SCAN+rVV10 run on BaSrCu2Ga2 in P-3m1, on the lattice of BaSrPd2Ga2 finished: calculated electronic band gap = 0.00 eV
DFT-r2SCAN run on Zr2Cu2GeSiSb2 in P-4m2, on the lattice of Zr2Cu2GeSiAs2 finished: calculated electronic band gap = 0.00 eV
rev-vdW-DF2 run on CdHgZn2Te4 in R3m, No. 160 (remark: doubtful: the gap is so narrow that the bands may be crossed or inverted) finished: calculated electronic band gap = 0.10 eV
GW (G0W0 from r2SCAN) run on ordered Cd0.25Zn0.75Te in R3m, No. 160, +4.5% strain applied along the [11-20] axis finished: calculated electronic band gap = 1.97 eV
DFT-HSE06 run on Ru7Al in Fmm2, No. 42 finished: calculated electronic band gap = 0.00 eV
HISS run on In3Au3AlAs7 in R3m finished: calculated electronic band gap = 0.00 eV
rVV10 run on CB4Cl6O in R3m, No. 160 finished: calculated electronic band gap = 3.92 eV
DFT-r2SCAN run on Ca4AsTe2Cl in I4/mmm, No. 139 finished: calculated electronic band gap = 1.90 eV
DFT (LDA) run on Ca2MgCdO4 in Cmmm, No. 65 finished: calculated electronic band gap = 1.84 eV
vdW-DF run on sulvanite Cu3NbS4 finished: calculated electronic band gap = 1.64 eV
DFT-PBEsol run on BaSrCdMoO6 in F-43m, No. 216 finished: calculated electronic band gap = 2.21 eV
DFT-HSE06 run on KInSe2 in I-4m2 finished: calculated electronic band gap = 1.83 eV [experiment: KInSe2 (C2/c): band gap 2.71 eV (film, UV/visible spectroscopy)]
HISS run on NiC2N2SeS in Cm, No. 8 finished: calculated electronic band gap = 3.01 eV
optB88-vdW run on MoP4 in C2/c finished: calculated electronic band gap = 0.00 eV
DFT-HSE06 run on V3PtN in Pm-3m, No. 221 finished: calculated electronic band gap = 0.00 eV
DFT-HSE06 run on Ta4Mo in R-3m, No. 166, +2.25% strain applied along the [11-20] axis finished: calculated electronic band gap = 0.00 eV